Computed values

1. orthorhombic FeZnGeO4 (Pnma, no. 62): r2SCAN meta-GGA net spin moment 0.0 Bohr magnetons per atom
2. hexagonal ReMoSe4 (P-6m2, no. 187): DFT-LDA net spin moment 0.0 Bohr magnetons per atom
3. trigonal Fe3Mn6GeSi2 (P-3m1, no. 164), -2.25% biaxial strain in the (0001) plane: WC net spin moment 0.5 Bohr magnetons per atom
4. triclinic Ca2TiVO6 (P-1, no. 2): r2SCAN meta-GGA net spin moment 0.0 Bohr magnetons per atom
5. cubic Mn5Co3 (Im-3m, no. 229): DFT-LDA (remark: doubtful) net spin moment 1.7 Bohr magnetons per atom
6. CoNiO2 (P2/m), +2.4% biaxial strain in the (001) plane: DFT-LDA net spin moment 0.0 Bohr magnetons per atom
7. hexagonal BaVS3 (P63/mmc): HSE06 hybrid DFT net spin moment 0.2 Bohr magnetons per atom
8. cubic Mg7V (Fm-3m, no. 225): DFT (PBEsol) (remark: not the ground state) net spin moment 0.3 Bohr magnetons per atom
9. BaMnSb2 (I4/mmm), -2.4% biaxial strain in the (001) plane: DFT (PBE) (remark: not the ground state) net spin moment 1.0 Bohr magnetons per atom
10. V2STe2 (P3m1): r2SCAN meta-GGA net spin moment 0.0 Bohr magnetons per atom
11. orthorhombic FeV3O6F2 (Amm2, no. 38): PBE+U net spin moment 0.8 Bohr magnetons per atom
12. monoclinic Ag2Ti8CrO19 (C2/m, no. 12): r2SCAN meta-GGA net spin moment 0.1 Bohr magnetons per atom
13. tetragonal MnAuAl4 (I422, no. 97), +1.5% uniaxial strain along [001]: WC net spin moment 0.3 Bohr magnetons per atom
14. monoclinic Li2Ba3Ni2Sn8 (C2/m, no. 12): DFT (PBE) net spin moment 0.0 Bohr magnetons per atom
15. CuAl2-type CrSb2, spins alternating (110) planes: DFT (PBE) net spin moment 0.0 Bohr magnetons per atom [measured: CrSb2 (I4/mcm): saturation moment per atom 0.4 μB (saturation moment)]
16. monoclinic HfTiV2O8 (Pm, no. 6), +1.6% biaxial strain in the (010) plane: DFT (PBE) net spin moment 0.2 Bohr magnetons per atom